Al3Mn2RhHf3 in P-62m was studied in r2SCAN, where its magnetic moment equals 0.5 μ_B/atom.
As measured, AlCo2Nb (Fm-3m) at ambient pressure has a saturation moment per atom of 0.3375 μB. Heusler AlCo2Nb in Fm-3m (under an applied pressure of 4 GPa) was studied in GAM, where its magnetic moment equals 0.5 μ_B/atom.
MnAu8Cu2 in C2/m was studied in WC, where its magnetic moment equals 0.4 μ_B/atom.
InNiTlF6 in P312 (keeping the TlNiGaF6 lattice) was studied in DD-RSH-CAM, where its magnetic moment equals 0.2 μ_B/atom.
Within GAM, MgMnRu4Ga2 in P4/mmm (at 7.5 GPa) is found to have a magnetic moment of 0.2 μ_B/atom.
Within HSE12, Ni4PtRh5 in P3m1 (ε_[0001] = -1.2%, uniaxial) (remark: doubtful: the cells may be in different spin or electronic states, so their differences needn't come from the stated change) is found to have a magnetic moment of 1.0 μ_B/atom.
Within PBEsol, CdPrCsSe3 in Cmcm (under biaxial strain of -3% in the (001) plane) is found to have a magnetic moment of 0.3 μ_B/atom.
Within r2SCAN, CrV2B6 in P6/mmm is found to have a magnetic moment of 0.1 μ_B/atom.
TiVCr2N4 in Pmmm was studied in LDA, where its magnetic moment equals 0.5 μ_B/atom.
NiAgI4 in C2 (strained +3% in shear between [010] and [100]) was studied in HSE06, where its magnetic moment equals 0.0 μ_B/atom.
Within PBEsol+SOC, NiPtCo2 in P4/mmm (under biaxial strain of -1.6% in the (001) plane) is found to have a magnetic moment of 1.1 μ_B/atom.
Within vdW-DF2, Mn2BaGe2 in I4/mmm (magnetic moments reversed on every other (001) plane) is found to have a magnetic moment of 0.0 μ_B/atom.